DFT results

Calculations on LaTiAl4 in #191 (+1.5% uniaxial strain along [11-20]) with rev-vdW-DF2 yield an average DOS within approximately ±0.2 eV of the Fermi level of 0.643 states/eV per atom, an elastic strain energy of 1.769 meV atom⁻¹ and a uniaxial stress σ (positive in tension) of 1.937 GPa.

With GGA-PBEsol, we obtain for L10 NiFe in P4/mmm (+1.5% biaxial strain in the (001) plane) a strain perpendicular to the (001) plane of -1.430 %.

With GGA-PBEsol, we obtain for CoPdSi2 in #4 (+2% biaxial strain in the (100) plane) an average volume per atom of 12.4 Å^3/atom.

With GGA-PBE, we obtain for chalcopyrite CuGaTe2 a calculated lowest direct bandgap of 0.178 eV. Experimentally, it has a band gap of 1.2 eV (chalcopyrite, 300 K).

Calculations on GeSe in #62 with GGA-PBEsol yield an average volume per atom of 21.7 Å^3/atom. In the lab, it shows a volume of 22.91 Å³/atom (diffraction).

Calculations on TaNbO5 in #31 with GGA-PBE yield a calculated band gap Eg of 2.20 eV.

With SevenNet-0 (machine-learned potential), we obtain for MgAl2N2F2 in #216 a heat of formation of -1.73 eV per atom.

Calculations on sulvanite-type Cu3TaSe4 with GGA-PBEsol yield a static k value of 7.8.

Calculations on Na2LiGa3S3Se3 in P31m (P31m order with 33% unlike pairs) with PBE+D3 (remark: doubtful: it includes the strain energy of another functional's geometry) yield a relative energy vs. the P31m ordering with 67% heteroatomic pairs of -5.905 meV atom⁻¹.

Calculations on AlBN2 in #160 (+1% biaxial strain in the (0001) plane) with GGA-PBEsol yield an average volume per atom of 8.3 Å^3/atom.

With SevenNet-0 (machine-learned potential), we obtain for BaSrZr2O6 in #225 an isotropic shear modulus μ (Hill approximation) of 87.36 GPa, a Young's modulus (Voigt–Reuss–Hill average) of 220.6 GPa, a C11 of 298.2 GPa, a C12 of 83.29 GPa, a C44 of 76.03 GPa and a Poisson's ratio from the Hill-averaged bulk and shear moduli of 0.263.

With EAM (force field), we obtain for MgAl in #166 (+1% uniaxial strain along [1-100]) an average volume per atom of 19.3 Å^3/atom.

Calculations on a 2D form of BiSbSeTe2 (+1% biaxial strain in its plane) with GGA-PBE (remark: without LO-TO splitting) yield an ω_max(Γ) of 162 cm-1.

With MACE-MPA-0 (machine-learned potential), we obtain for MgPdGa6 in #123 a B0 of 56 GPa.

With PET-OMat-S (machine-learned potential), we obtain for ordered W0.5Mo0.5O3 in #99 a lowest q = 0 optical phonon frequency ν_opt (minus sign if imaginary) of -132.3 cm-1.

With GGA-PBE, we obtain for SnSiO4 in C2 (-2.4% biaxial strain in the (010) plane) (remark: doubtful) a hole effective mass (harmonic mean over directions) of 2.497 m₀.

With SevenNet-l3i5 (machine-learned potential), we obtain for Sn2Pb3Si3 in #156 an isotropic shear modulus μ (Hill approximation) of 11.98 GPa, a Young's modulus (Voigt–Reuss–Hill average) of 32.75 GPa, a C11 of 59.51 GPa, a C12 of 32.92 GPa, a C13 of 30.68 GPa and a C33 of 62.65 GPa.

With SevenNet-0 (machine-learned potential), we obtain for Ga4AlSbAs4 in #160 a lowest q = 0 optical phonon frequency ν_opt (minus sign if imaginary) of 31.59 cm-1.

With MACE-MPA-0 (machine-learned potential), we obtain for Zr3Sn3N8 in R3 an average volume per atom of 16.0 Å^3/atom.

Calculations on IrCuAl2 in #99 with r²SCAN yield a heat of formation of -0.47 eV per atom.

Calculations on GaBNSb in #160 with GGA-PBEsol yield an average DOS within approximately ±0.2 eV of the Fermi level of 0.133 states/eV per atom.

Calculations on PtCo3GeSi3 in #146 with PET-OMat-S (machine-learned potential) yield a heat of formation of -0.43 eV per atom.

With MEAM (force field), we obtain for hcp Cu in P63/mmc (+0.8% biaxial strain in the (0001) plane) an elastic strain energy of 1.294 meV atom⁻¹ and an avg. in-plane stress (+ = tension) of 2.138 GPa.

With r²SCAN, we obtain for Ti3Ta3Al2C4 in #164 (+3% shear strain between [1-100] and [0001]) an average DOS within approximately ±0.4 eV of the Fermi level of 0.293 states/eV per atom.